First-principles data

[PBEsol] Ti4Mo5 in I4/mmm: volume = 15.5 A^3/atom
[PBEsol] cubic Laves phase Mg2Th, K-on-Th substitution, 1-in-8 replacement: density of states within about 0.4 eV of the Fermi energy = 0.976 states/eV per atom
[r2SCAN] CoMnRhTi in F-43m, (110) slab, 4.2-Å-thick slab (remark: doubtful): net magnetization = 1.14 Bohr magnetons per atom
[LDA] UAs in Fm-3m, Zn substituting for As, 1 in 16 (remark: doubtful): total spin moment ms of the cell = 33.61 Bohr magnetons
[PET-OMat-S (machine-learned potential)] Mo4NbTa2W2 in C2/m, (100) slab, 12.8-Å-thick slab: surface energy = 3.14 J/m^2
[r2SCAN] Rh5Cu in C2/m: a-axis length = 8.425 Å, unit-cell edge length b = 3.775 Å, c-axis length = 5.351 Å, mass density = 11.90 g/cm3, mean nearest-neighbour distance = 2.655 Å, angle between the a and c axes of the conventional cell = 108.6 °
[MS2] ordered CdS0.125Se0.875 in P3m1: theoretical largest energy gap near the Fermi level = 0.973 eV, theoretical energy gap between occupied and unoccupied states = 0.973 eV
[LDA] Ag3Ba4LiPd4Zn4 in R3m (remark: doubtful: it includes the strain energy of another functional's geometry): heat of formation = -0.37 eV/atom
[PET-MAD-S 1.6 (machine-learned potential)] CdGaRh8Sc4Zn2 in I4/mmm: bulk elastic modulus = 156 GPa
[PET-OMat-S (machine-learned potential)] In3Mg3PdRh2 in P-62m, Cu-on-Rh substitution, 1-in-6 replacement: substitution energy E_sub = 1.01 eV
[PET-OMat-S (machine-learned potential)] Co4Ga3Ta in I4/mmm: elastic stiffness c44 = 99.70 GPa, ν_VRH = 0.311, polycrystalline P-wave velocity = 5.094 km s⁻¹, shear sound speed (polycrystalline) = 2.665 km s⁻¹, Debye temperature (elastic) = 381.0 K
[r2SCAN+D3(BJ)] MoReSe4 in Pmmn: a-axis length = 3.263 Å, unit-cell edge length b = 13.01 Å, c-axis length = 5.742 Å, mass density = 8.146 g/cm3, mean nearest-neighbour distance = 2.501 Å, mean interlayer distance = 6.507 Å
[LDA] Au2BaGeTe4 in I222, (010) slab, 15.9-Å-thick slab: ionization potential = 5.48 eV
[AM05] CaSn4Sr2Zn3 in P-4m2, neutral Sr vacancy, 30-atom simulation cell: density of states within about 0.4 eV of the Fermi energy = 0.367 states/eV per atom
[PBEsol] AgGaSeSO8 in Cm: average high-frequency dielectric constant = 3.432, isotropically averaged refractive index n(λ → ∞) = 1.853
[PBEsol] cotunnite-type F2Mn in Pnma, (001) slab, 3.4-Å-thick slab (remark: not the ground state): surface energy = 0.08 J/m^2
[LDA] V9Te8 in P1 (remark: doubtful: it includes the strain energy of another functional's geometry): heat of formation = -0.31 eV/atom
[r2SCAN] ordered InP0.5Sb0.5 in P3m1, Te-on-P substitution, 1-in-9 replacement: a-axis length = 4.453 Å, c-axis length = 7.251 Å, ⟨dNN⟩ (dopant site, 4-fold coordination) = 2.953 Å, relative change in volume per atom = 2.702 %
[HSEsol] CuPd2Sc in I4/mmm, (100) slab, 6.0-Å-thick slab: theoretical bandgap = 0.00 eV
[rMGGAC] RhRuSnY in F-43m: density of states within about 0.2 eV of the Fermi energy = 0.138 states/eV per atom
[OFR2] RhSn2SrZn in P4/nmm, (100) slab, 9.1-Å-thick slab: theoretical bandgap = 0.00 eV
[PBEsol] Au2MnSn6 in Immm: volume = 23.5 A^3/atom
[HSE06] As4Fe in C2/m, (001) slab, 4.6-Å-thick slab: theoretical bandgap = 0.00 eV
[PBEsol] Cu2SmSn2 in P4/nmm, (100) slab, 6.6-Å-thick slab: mean nearest-neighbour distance = 2.657 Å, vertical distance between the film's topmost and bottommost nuclei = 5.150 Å, smallest interatomic separation = 2.436 Å
[r2SCAN-L] AuCoSn6 in R-3, Al-on-Co substitution, 1-in-4 replacement (remark: doubtful: it includes the strain energy of another functional's geometry): substitution energy E_sub = 0.49 eV
[SevenNet-l3i5 (machine-learned potential)] TiPdGe in P-6m2 (remark: without LO-TO splitting): maximum zone-center phonon frequency (no LO-TO splitting) = 237 1/cm
[HSE06] IrSb2 in P21/c: theoretical bandgap = 0.75 eV [expt.: band gap = 0.98 eV (polycrystal, from high-temperature transport measurements)]
[r2SCAN+rVV10] MnZn4Zr in F-43m, neutral Mn vacancy, 24-atom simulation cell: density of states within about 0.4 eV of the Fermi energy = 0.545 states/eV per atom, spin polarization near EF = -22.10 %, maximum local spin moment = 3.631 Bohr magnetons
[HSEsol] Au4InSb in P2/c, neutral In-on-Sb antisite, 24-atom cell: density of states within about 0.4 eV of the Fermi energy = 0.303 states/eV per atom
[r2SCAN] Se4Ti5 in I4/m, Si-on-Ti substitution (12-fold site), 1-in-15 replacement: density of states within about 0.4 eV of the Fermi energy = 0.673 states/eV per atom
[HSE06] CuGaZr in P-6m2, (11-20) slab, 4.1-Å-thick slab: work function φ = 4.11 eV
[SCAN] GaNSc2Zr in P4/mmm, neutral Zr interstitial, 30-atom simulation cell: density of states within about 0.4 eV of the Fermi energy = 0.511 states/eV per atom